First-principles data

With r²SCAN+rVV10, we obtain for alpha′-FeCo a ΔE$_{f}$ of -0.2 eV/atom.
Calculations on CsCl-type iron rhodium with r2SCAN meta-GGA yield a ΔE$_{f}$ of -0.2 eV/atom.
Calculations on In$_{2}$GeTe (space group I-42d, tetragonal) with HSEsol yield a ΔE$_{f}$ of -0.2 eV/atom.
Calculations on intermetallic RuIr$_{4}$ (space group I4/m, tetragonal) with r2SCAN meta-GGA yield a ΔE$_{f}$ of 0.0 eV/atom.
With r²SCAN+U, we obtain for calcium manganese titanium oxide (Ca$_{2}$MnTiO$_{6}$) (space group P2$_{1}$/c, monoclinic) a ΔE$_{f}$ of -3.0 eV/atom.
With PBE0, we obtain for MgTiF6 (space group Fm-3m) a ΔE$_{f}$ of -3.7 eV/atom.
With r2SCAN meta-GGA, we obtain for lithium disulfide (space group P4$_{2}$/mnm, tetragonal) a ΔE$_{f}$ of -1.1 eV/atom.
Calculations on BeAl2SiN4 (space group I-42m) with r2SCAN meta-GGA yield a ΔE$_{f}$ of -1.5 eV/atom.
With r2SCAN meta-GGA, we obtain for intermetallic Y$_{5}$Sn$_{3}$ (space group P6$_{3}$/mcm, hexagonal) a ΔE$_{f}$ of -0.9 eV/atom. In the lab, it shows a formation enthalpy of -582.4 kJ/mol (calorimetry).
Calculations on kesterite AgCuZnSnSe$_{4}$ with HSE06 hybrid DFT yield a ΔE$_{f}$ of -0.5 eV/atom.
Calculations on iridium germanide (IrGe) (space group Pnma, orthorhombic) with r2SCAN meta-GGA yield a ΔE$_{f}$ of -0.3 eV/atom. When IrGe (Pnma) is measured, the formation enthalpy is -66.21 kJ/mol (direct synthesis calorimetry).
With r2SCAN meta-GGA, we obtain for Ti$_{8}$Al$_{4}$CN$_{3}$ (space group P-3m1, trigonal) a ΔE$_{f}$ of -1.2 eV/atom.